r2SCAN+D3(BJ)+SOC gives neutral interstitial N in Pd₃PtSr₂Si₄ in C222, #21 (30-atom simulation cell) an electronic density of states near the Fermi level (within about 0.4 eV) of 0.392 states/eV per atom.
HSE06 predicts that a La-for-Sr substitution (site 1 of 2) in ZnIrSr₂ in R3m, #160 (1 in every 14 substituted) has an electronic density of states near the Fermi level (within about 0.4 eV) of 0.511 states/eV per atom.
DD-RSH-CAM predicts that C substituting for Se in chalcopyrite CuAlSe2 in I-42d (3.12% C) has a calculated largest gap near EF of 2.031 eV and a largest atomic spin magnetic moment of 0.017 μB. In the lab, undoped CuAlSe2 (I-42d) shows a band gap of 2.6 eV.
r²SCAN predicts that Pt₂CoRh in R3̄m, #166 (remark: doubtful) has a formation energy of -0.04 eV/atom.
optB88-vdW predicts that Hg substituting for Al (5-fold site) in CaPt4Al6 in P-6m2 (1 in 18) has an electronic density of states near the Fermi level (within about 0.4 eV) of 0.352 states/eV per atom.
HSEsol predicts that RhSr₂BaO₅ in Immm, #71 has a calculated bandgap of 0.00 eV.
SevenNet-l3i5+D3(BJ) (machine-learned potential) predicts that ZnSiO₃ (0 1 0) in Pnc2, #30 (film thickness 7.2 Å) has an E_surf of 0.90 J/m².
GGA-PBEsol gives Sn₂Pd₄YMg (112̄0) in R3̄m, #166 (film thickness 6.9 Å) (remark: doubtful) an electronic density of states near the Fermi level (within about 0.2 eV) of 0.502 states/eV per atom.
r2SCAN+D3(BJ)-ATM+SOC predicts that Al₂PSb (112̄0) in R3m, #160 (film thickness 8.2 Å) (remark: doubtful: it includes the strain energy of another functional's geometry) has an E_surf of 0.75 J/m².
LDA predicts that Ga₂LaSi₂ (112̄0) in P3̄m1, #164 (film thickness 12.8 Å) has an electron work function of 3.95 eV.
TASK gives a neutral Pd vacancy in MgPd2Au5 in Pbam (32-atom cell) an electronic density of states near the Fermi level (within about 0.4 eV) of 0.253 states/eV per atom.
r²SCAN predicts that a neutral vacant Sc site (next to 1 Cu, 4 Ir, 3 Mg and 6 Sc) in CuIr₂Sc₄Mg in R3̄m, #166 (relative to the pure elements, supercell of 32 atoms) has an E_f of 1.03 eV.
HSE06 predicts that BaCa2Au2 in I4/mmm has an electronic density of states near the Fermi level (within about 0.2 eV) of 0.507 states/eV per atom.
r²SCAN predicts that NbTa₂P₃ (101̄0) in R32, #155 (film thickness 6.6 Å) has an electron work function of 4.33 eV.
r²SCAN gives InPtU in P6̄2m, #189 a total magnetic moment per atom of 0.82 μ_B/atom. Experimentally, InPtU (P-62m) has a saturation moment per atom of 0.0833 μB (Fe2P type, polycrystal, 4.2 K, spontaneous moment).
GGA-PBEsol predicts that Al₃Zn₃As₂PS₃ in Cm, #8 has a longitudinal sound speed in the polycrystalline material of 5.828 km s⁻¹, a polycrystalline transverse sound velocity of 3.199 km s⁻¹ and a Debye temperature ΘD from the average sound velocity of 386.8 K.
GGA-PBEsol predicts that NiFe₄ in R3̄m, #166 (remark: doubtful) has an electronic density of states near the Fermi level (within about 0.2 eV) of 1.380 states/eV per atom, a spin polarisation near the Fermi level of -1.24 % and a largest atomic spin magnetic moment of 1.493 μB.
TM predicts that Ga₂Au₃Y (1 0 0) in C2/m, #12 (film thickness 22.9 Å) has an electronic density of states near the Fermi level (within about 0.2 eV) of 0.373 states/eV per atom.
GGA-PBEsol predicts that GaCu₂Hf₂ (1 0 1) in P4/mbm, #127 (film thickness 13.2 Å) has an electron work function of 3.74 eV.
GGA-PBEsol predicts that RhMn₅ (101̄0) in P6̄2m, #189 (film thickness 7.5 Å) (remark: doubtful) has a calculated bandgap of 0.00 eV.
GGA-PBEsol predicts that a neutral vacant Ir site in SnIr₂Ba₂Si in P4mm, #99 (24-atom simulation cell) has an electronic density of states near the Fermi level (within about 0.4 eV) of 0.621 states/eV per atom.
vdW-DF3-opt2 gives YWB4 in Pbam (remark: doubtful: it includes the strain energy of another functional's geometry) a formation energy of -0.63 eV/atom.
HSE06 gives AlKRbF₅ in Pmmm, #47 a unit cell dimension a of 3.738 Å, a b-axis lattice constant of 5.965 Å and a c-axis length of 6.296 Å.
GGA-PBEsol predicts that a Hf-for-Ti substitution in Co₃Ru₃WTi in P4̄m2, #115 (1 in every 4 substituted) has an electronic density of states near the Fermi level (within about 0.4 eV) of 1.106 states/eV per atom.
GGA-PBEsol gives ZnRhCa (0 1 0) in Pnma, #62 (film thickness 6.6 Å) an electron work function of 3.37 eV.
HSE06 predicts that a Re-for-Ga substitution in GaS in R3̄m, #166 (1 in every 14 substituted) has a calculated largest gap near EF of 1.587 eV and a calculated occupied-unoccupied gap of 1.587 eV. In the lab, GaS (3-layer polytype, R-3m) shows a band gap of 2.55 eV (film, room-temperature photoluminescence).
GGA-PBEsol predicts that a Mn-for-Mg substitution (next to 12 Mg) in Mg₇Sb in Fm3̄m, #225 (1 in every 28 substituted) has a ΔE_sub of 1.05 eV.
r²SCAN gives a neutral vacant Hg site (site 1 of 5) in Hg₅MgSeTe₅ in P1, #1 (36-atom simulation cell) a mean outward relaxation of the nearest neighbours around the defect of -0.323 Å and a maximum displacement of a host atom from its unrelaxed position of 0.363 Å.
GGA-PBEsol predicts that BaPdZnSb2 in P4/nmm has an electronic density of states near the Fermi level (within about 0.2 eV) of 0.298 states/eV per atom, a VRH shear modulus G of 26.89 GPa, a Hill-averaged Young's modulus of 71.16 GPa, a C11 of 94.45 GPa, a C12 of 54.91 GPa and a C13 of 54.10 GPa.
SOGGA gives Co2Pt7 in Fmmm a total magnetic moment per atom of 0.70 μ_B/atom.
PET-MAD-S 1.6 (machine-learned potential) gives YLaS₂ (112̄0) in R3̄m, #166 (film thickness 5.9 Å) an E_surf of 1.19 J/m².
MACE-MPA-0 (machine-learned potential) predicts that a neutral vacant Mg site in Cu₄TiMg in F4̄3m, #216 (relative to the pure elements, supercell of 24 atoms) has an E_f of 1.82 eV.